- Ca2SbI (R-3m): DFT (LDA) enthalpy of formation -1.5 eV atom⁻¹
- CoTeI (Pmmn), at 1 GPa: r2SCAN+rVV10 (remark: without LO-TO splitting) top zone-centre optical mode 262 1/cm
- Mn3Ir (Pm-3m): PBEsol+DMFT largest long-lived d-shell local moment in the paramagnetic state 0.947 μB, largest instantaneous d-shell moment m_inst 2.264 μB, ratio of the quasiparticle effective mass to the band mass 2.209
- ZrTiNi2Ge2 (R3m): PET-OMat-S (machine-learned potential) maximum phonon frequency at Γ (simulation cell) 278.6 1/cm
- HfPtSi (Imm2): DFT-PBEsol volume 16 A^3/atom [experimental value: HfPtSi (Pnma): volume 15.91 Å³/atom (diffraction)]
- Na2PbSnCl6 (R3): HSE06+BSE lowest direct exciton binding energy 0.777 eV, photon energy of the first optically allowed exciton resonance 3.473 eV, refractive index at 589 nm including excitonic effects 2.214
- CdSc3N (Pm-3m): TM calculated VBM–CBM gap 0.0 eV
- Li2LuO6I (R-3), at 8 GPa: DFT-HSE06 calculated VBM–CBM gap 5.1 eV
- Ni2GaSb (P-6m2): DFT-r2SCAN ρ(300 K) 9 μΩ cm
- Ir3Li (P4/mmm): SevenNet-l3i5 (machine-learned potential) stiffness matrix element C44 81.70 GPa, Poisson's ratio (Hill) 0.364, aggregate compressional wave velocity VP 4.570 km s⁻¹, polycrystalline shear wave velocity 2.115 km s⁻¹, θD from elastic constants 293.4 K
- Al2In2PAsSb2 (Cm): r2SCAN+SOC mixing energy relative to In4PAsSb2 and Al4PAsSb2 in the Cm structure 11.38 meV/atom
- LaTaO4 (I41/a): GW (G0W0@r2SCAN) calculated VBM–CBM gap 7.0 eV
- SbGa2B2P5 (R3m), at 1.5 GPa: DFT-HSE06 calculated VBM–CBM gap 0.0 eV
- ScRhCd4 (F-43m): AM05 enthalpy of formation -0.1 eV atom⁻¹
- GaAl3P2Bi2 (R3m): SG4 calculated VBM–CBM gap 0.0 eV
- NaCu2PSeS3 (Cm): PET-OMAD-S (machine-learned potential) bulk modulus 58 GPa
- BaCd2Sb2 (Fmmm): DFT-r2SCAN density of states N(E) averaged over approximately EF ± 0.4 eV 0.066 states/eV per atom, maximum phonon frequency at Γ (simulation cell) 146.3 1/cm
- CaInSnH (P3m1): HISS (remark: without LO-TO splitting) top zone-centre optical mode 1247 1/cm
- CoNiTe2O2 (P4mm), +2.4% biaxial strain in the (001) plane, other dimensions held: DFT-PBEsol net magnetic moment μ 0.1 μ_B/atom
- Ti2WPd (P4/mmm): DFT-HSE06 enthalpy of formation -0.4 eV atom⁻¹
- SrNiCu2 (R3m): N12 lowest zone-centre optic mode frequency (negative when imaginary) 73.21 1/cm
- omega-phase Zr: DFT-HSE06 calculated VBM–CBM gap 0.0 eV [experimental value: band gap 0 eV (ω, a metal, no gap)]
- VZn3Cu2 (P4/mmm): DFT (LDA) volume 12 A^3/atom
- ScZrTaO6 (P42nm): DFT-PBEsol orientationally averaged effective hole mass (harmonic average) 2.048 m_0, Hill-averaged shear modulus GH 96.38 GPa, Young's modulus E in the Hill approximation 250.7 GPa, stiffness matrix element C11 260.7 GPa, stiffness matrix element C12 183.2 GPa